LDA run on cubic GeTe (Fm-3m), (100) surface, 12.0 Å film finished: E_vac − E_CBM = 3.97 eV [experiment: GeTe (R3m): electron affinity = 4.2 eV (2e+20 carriers per cm³, from Al-Al2O3-GeTe junction, tunnelling)]
LDA run on ZrTiN (No. 65) finished: average DOS within approximately ±0.2 eV of the Fermi level = 0.553 states/eV per atom
LDA run on rhombohedral graphite (C) (No. 166), 2D sheet, 5 layers (remark: doubtful) finished: work function Φ = 4.52 eV [experiment: C (P63/mmc): work function = 4.8 eV (film, 7 layers, Kelvin probe force microscopy in ultra-high vacuum)]
LDA (VWN) run on TaTi₃N₄ (No. 164) finished: average DOS within approximately ±0.4 eV of the Fermi level = 0.615 states/eV per atom
PBEsol run on D022 VPd₃ (100), 5.7 Å film finished: average DOS within approximately ±0.2 eV of the Fermi level = 1.103 states/eV per atom, spin polarization P close to the Fermi level = 58.07 %, largest single-site spin moment (m_max) = 1.550 μ_B
HSE06@PBE run on GeSi2 (P3m1), (11-20) surface, 7.8 Å film, hydrogen-capped finished: calculated E_gap = 1.85 eV
PBEsol run on MoCrC₂ (No. 164) finished: average DOS within approximately ±0.2 eV of the Fermi level = 0.443 states/eV per atom, mean Fermi velocity ⟨v_F⟩ = 3.046 10⁵ m/s, Voigt–Reuss–Hill shear modulus = 243.3 GPa, polycrystalline Young's modulus (Hill) = 595.4 GPa, C11 = 581.1 GPa, C12 = 202.6 GPa
PBEsol run on ordered In₀.₅Ga₀.₅N (No. 156), neutral antisite Ga on the In sublattice, 36-atom cell finished: average nearest-neighbor outward relaxation at the defect site = -0.155 Å, largest displacement of a host atom = 0.165 Å
GLLB-SC run on GeSi₅ (010) (No. 44), 11.6 Å film, hydrogen-capped finished: calculated E_gap = 1.55 eV
HSE06@PBE run on In₂AlN₃ (010) (No. 44), 10.2 Å film finished: calculated E_gap = 1.64 eV
PBEsol run on Rb3NaLi4O4 (Pm) (remark: doubtful: the cell and its end members may not have kept one structure) finished: mixing enthalpy with respect to Pnma RbLiO and Pnma NaLiO = 31.75 meV/atom
PBEsol run on hexagonal diamond Si (101̄0), 13.3 Å film, hydrogen-capped finished: E_vac − E_CBM = 3.87 eV